Crystal	Symmetry	System	Method	Remark	Result	expt.
GeSi3C4	P3m1	+0.75% biaxial strain in the (0001) plane	GFN1-xTB (tight binding)	-	energy relative to the unstrained cell 1.859 meV/atom; mean in-plane stress, positive in tension 3.408 GPa	-
CdGeN2	P-6m2	-	DFT (LDA)	doubtful	mean Fermi velocity 3.004 10⁵ m/s	-
tetragonal Ba2SrTi3O9 (barium strontium titanium oxide)	P4mm	-0.8% biaxial strain in the (001) plane	DFT (LDA)	-	theoretical smallest direct gap 2.126 eV	-
rhombohedral MgZn2In2O6 (magnesium zinc indium oxide)	R3m	+1.6% biaxial strain in the (0001) plane	TPSS	-	theoretical band gap 1.00 eV	-
monoclinic ordered Hf0.5Ti0.5O2	Pc	-	revTPSS	-	theoretical smallest direct gap 3.088 eV	-
Ni4Si3Ge	Pm	-2.4% biaxial strain in the (010) plane	MACE-MPA-0 (machine-learned potential)	-	energy relative to the unstrained cell 5.278 meV/atom; mean in-plane stress, positive in tension -2.811 GPa	-
CoPd2Si6	Immm	-	DFT-PBE	-	volume 15.0 Å³ per atom	-
Al6Sb5As	Pm	-3% uniaxial strain along [100]	HSE06@PBE	-	theoretical smallest direct gap 1.113 eV	-
cubic sodium thioarsenate	I-43m	-	DFT-r2SCAN	-	density 2.607 g/cm³; mean distance to the nearest neighbour 2.439 Å; lattice constant a 7.025 Å; mean distance from the As site to its 4 nearest neighbours 2.179 Å	-
cubic ordered GaAs0.75P0.25	P-43m	-	DFT-PBEsol	-	bulk modulus 73 GPa	-
tetragonal KLaZr2O6 (potassium lanthanum zirconium oxide)	I-42m	-	DFT (LDA)	-	volume 13.3 Å³ per atom	-
HgZn7Te8	Pm	+1.5% biaxial strain in the (010) plane	DFT-PBEsol	-	volume 29.3 Å³ per atom	-
orthorhombic Sb2TiFeO6	Pmm2	-	DFT-PBEsol	not the ground state	energy of formation -1.74 eV per atom	-
Ge2SiN4	Cc	-	PET-OMat-S (machine-learned potential)	-	volume 11.0 Å³ per atom	-
tetragonal SnZnO2 (tin zinc oxide)	P4mm	-	PBE+D3(BJ)	-	volume 16.8 Å³ per atom	-
monoclinic HfSiC2	Cm	-	PET-MAD-S 1.6 (machine-learned potential)	without LO-TO splitting	top optical phonon 891 cm⁻¹	-
rhombohedral Sn2Si3CGe4	R3m	at 4 GPa	DFT-PBEsol	-	change in volume -4.915 %	-
8H-silicon carbide	P63mc	+1.5% biaxial strain in the (10-10) plane	EDIP (force field)	-	energy relative to the unstrained cell 6.982 meV/atom; mean in-plane stress, positive in tension 7.057 GPa	-
hexagonal ordered W0.5Mo0.5S2	P-6m2	-1% biaxial strain in the (0001) plane	optB88-vdW	-	theoretical smallest direct gap 1.687 eV	unstrained W0.5Mo0.5S2 (alloy, 2H, P63/mmc): smallest direct gap = 1.94 eV (80 K, reflectance spectroscopy)
tetragonal Zr2N2O	I4/mmm	at 4.5 GPa	PET-MAD-S 1.6 (machine-learned potential)	-	volume 17.3 Å³ per atom	-
monoclinic GaAlO3	C2/m	-3% biaxial strain in the (001) plane	PET-OMat-S (machine-learned potential)	-	energy relative to the unstrained cell 21.77 meV/atom; mean in-plane stress, positive in tension -11.22 GPa	-
Cu2CoSnS4	I-42m	-	DFT-PBE	-	volume 19.7 Å³ per atom	volume = 19.63 Å³/atom (diffraction)
trigonal GaAlBN3	P3m1	at 8 GPa	DFT-PBE	-	change in volume -3.460 %	-
orthorhombic LaMnSi2 (lanthanum manganese silicide)	Cmcm	-3% biaxial strain in the (100) plane, other dimensions held	DFT-PBEsol	doubtful	energy relative to the unstrained cell 29.57 meV/atom	-
orthorhombic ordered Ge0.2Si0.8C	Imm2	on the lattice of SnSi4C5	DFT-PBEsol	doubtful	mean electron mass 0.30 electron masses	-
monoclinic ordered IrGe0.5Si0.5	P21/m	-	DFT-r2SCAN	doubtful: it includes the strain energy of another functional's geometry	energy of formation -0.54 eV per atom	-
rhombohedral ordered Cs0.5K0.5I	R-3m	at 2 GPa	DFT-PBE	-	elastic constant C33 24.20 GPa; elastic constant C44 14.38 GPa; Poisson's ratio (Hill average) 0.350; longitudinal speed of sound in a polycrystal 2.673 km/s; transverse speed of sound in a polycrystal 1.285 km/s; elastic Debye temperature 120.0 K	-
monoclinic Cs2O6IBr	Cm	-2% biaxial strain in the (001) plane	DFT-PBEsol	-	energy relative to the unstrained cell 2.061 meV/atom; mean in-plane stress, positive in tension -0.728 GPa	-
B2 MnZn	Pm-3m	-3.6% biaxial strain in the (001) plane	PET-OMat-S (machine-learned potential)	-	volume 13.8 Å³ per atom	unstrained MnZn (Pm-3m): volume = 14.47 Å³/atom (diffraction)
monoclinic ordered Ge0.5Si0.5O2	P21	-	DFT-PBE	-	lattice constant a 5.079 Å; lattice constant b 5.116 Å; lattice constant c 7.145 Å; density 2.947 g/cm³; mean distance to the nearest neighbour 1.673 Å; β of the conventional cell 90.27 °	-
trigonal In2AlP3 (indium aluminum phosphide)	P3m1	-	DFT-PBE	-	volume 24.5 Å³ per atom	-
LiI	Fm-3m	-	HSE06@PBE	-	theoretical band gap 5.23 eV	band gap = 6.1 eV (rock salt, mostly low-temperature values)